Formula  Symmetry  System  Theory  Remark  Result  observed
MoWS₃Se  No. 156  neutral Se vacancy, pure-element reservoirs, 24-atom supercell  DFT (PBE)  doubtful: it includes the strain energy of another functional's geometry  formation enthalpy 2.12 eV  -
(001)-oriented W₆Ta surface  No. 12  film thickness 21.0 Å  DFT (PBEsol)  -  DOS near EF (about ±0.2 eV) 0.495 states/eV per atom  -
rock-salt SrO  Fm-3m  (110) surface, 7.2 Å film  r2SCAN meta-GGA  -  valence band maximum below the vacuum level 3.25 eV  -
LuOF  R-3m  -  DFT (PBEsol)  -  average volume per atom 12.3 Å³/atom  -
(111)-oriented face-centered cubic Rh surface  -  film thickness 4.4 Å  WC  doubtful: it includes the strain energy of another functional's geometry  specific surface energy 2.39 J m⁻²  -
MgSiN₂  -  (110)-oriented slab, approximately 10 Å thick, indexed in the ordered unit cell, with Hg on the outermost Mg sites  HSE06@PBE  -  calculated band gap Eg 3.36 eV  -
hcp Ni  P63/mmc  (10-10) surface, 6.4 Å film  r²SCAN+rVV10  -  E_vac − EF 4.89 eV  Ni (Fm-3m): work function = 5.15 eV (clean metal electrode)
(0001)-oriented t-Te surface  -  film thickness 6.0 Å  r2SCAN meta-GGA  -  EA 4.81 eV  Te (hexagonal, P3121): electron affinity = 4.44 eV
(100)-oriented TiYSi surface  No. 129  film thickness 4.0 Å  BLYP  doubtful: it includes the strain energy of another functional's geometry  specific surface energy 1.26 J m⁻²  -
gamma-ZnCl₂  -  free-standing 2D crystal, 2-layer stack  r²SCAN+D3(BJ)  -  valence band maximum below the vacuum level 8.05 eV  -
CuCs₃O  No. 194  -  DFT-LDA  -  CBM effective mass 0.61 m_0  -
Cu₉NiPt₂  No. 123  -  DFT-LDA  -  heat of formation -0.06 eV atom⁻¹  -
Ga₂O₃  -  (0001)-oriented slab, ~9 Å thick  DFT (PBEsol)  -  EA 4.07 eV  -
Cu  No. 225  neutral interstitial H, pure-element reservoirs, 27-atom supercell  r2SCAN meta-GGA  -  formation enthalpy 0.48 eV  -
FePtPd2Ni2  C2  -  DFT (PBEsol)  -  calculated band gap Eg 0.00 eV  -
AlInCdO₄  No. 160  -  DFT (PBEsol)  -  bulk modulus B0 162 GPa  -
WK₂Cl₆  No. 225  neutral interstitial H, supercell of 36 atoms  DFT (PBEsol)  -  displacement d_max of the most displaced host atom 0.010 angstrom  -
hexagonal Pd₂Ge  No. 189  -  r2SCAN meta-GGA  -  DOS near EF (about ±0.4 eV) 0.218 states/eV per atom  -
WTaS₂Se₂  No. 156  with -2.4% equibiaxial strain applied parallel to (0001)  DFT-LDA  -  DOS near EF (about ±0.4 eV) 0.374 states/eV per atom  -
Sb₂Se₂Te  No. 160  free-standing 2D crystal, 2-layer stack  PBE+D3(BJ)  doubtful  valence band maximum below the vacuum level 4.57 eV  -
MgZn3O4  Cm  Ga substituting for Zn (site 1 of 3), under -2.4% of biaxial strain in the (11-20) plane, 1 in 12  DFT (PBEsol)  -  calculated largest spacing between adjacent energy levels near the Fermi level 0.850 eV; calculated energy separation between the highest filled and lowest empty states 0.000 eV  MgZn3O4 (alloy, P63mc): band gap = 3.83 eV (film, optical absorption)
Ga2CS  R3m  As substituting for S, 1 in 7  DFT-LDA  doubtful: it includes the strain energy of another functional's geometry  energy of substitution 1.81 eV  -
(101̄0)-oriented delafossite InCuO₂ surface  No. 166  film thickness 4.8 Å  DFT-LDA  -  E_vac − EF 5.75 eV  -
Pb₃Si₂C₃  No. 156  -  DFT-LDA  -  average volume per atom 16.7 Å³/atom  -